DFT results

Crystal & Symmetry & Case & measured & Theory & Remark & Result \\
\hline
LiSb$_3$O$_8$ & P2$_1$/c & under an applied pressure of 3 GPa & LiSb3O8 (P21/c): a = 5.602 Å (powder, X-ray diffraction, on the paper's own axes) & PBEsol & - & unit cell dimension a 5.612 Å; lattice constant b 4.689 Å; unit-cell edge length c 10.30 Å; crystallographic density D$_x$ 6.172 g/cm^3; mean nearest-neighbour (NN) spacing 1.977 Å; smallest first-neighbour distance of lithium 1.991 Å \\
alpha-Ti & P63/mmc & - & volume 17.66 Å³/atom (diffraction) & LDA & - & cell volume per atom 16.1 Å3/atom \\
In$_2$CaSi$_2$ & P4mm & - & - & PBE+D4 & - & average DOS within approximately ±0.2 eV of the Fermi level 0.170 states/eV per atom \\
Al$_6$InN$_5$As$_2$ & Imm2 & - & - & optB88-vdW & - & average DOS within approximately ±0.4 eV of the Fermi level 0.169 states/eV per atom \\
cadmium(II) iodide (CdI$_2$) & - & isolated sheet & - & LDA & - & theoretical smallest direct gap 2.562 eV \\
Bi$_6$YNa & P4/mmm & -3% biaxial strain in (001), no Poisson relaxation & - & PBEsol & - & mean nearest-neighbour (NN) spacing 3.310 Å; smallest first-neighbour distance of yttrium 3.310 Å; maximum first-shell bond length around yttrium 3.421 Å \\
Ni$_2$IrSi$_6$ & P$\bar{3}$m1 & - & - & SCAN & - & average DOS within approximately ±0.2 eV of the Fermi level 0.234 states/eV per atom \\
Cs6MnFeO5 & Cm & - & - & PBE+U & - & cell volume per atom 27.6 Å3/atom \\
Mo3Fe3Al2 & R-3m & on the lattice of Mo3Fe3Ga2 & - & PW91 & - & average DOS within approximately ±0.2 eV of the Fermi level 0.685 states/eV per atom; spin polarization near the Fermi level 7.64 %; maximum site-projected spin moment 1.949 μ_B \\
BiSnSbSe$_4$ & - & isolated sheet & - & HSE06@PBE & doubtful & electron affinity (EA) 4.93 eV \\
Ba$_3$GeSe$_4$ & P4/mmm & - & - & PBEsol & - & CBM effective mass 0.22 m_0 \\
Ga$_3$RuGd & Pm$\bar{3}$m & - & - & PBE+U & - & unit cell dimension a 6.475 Å \\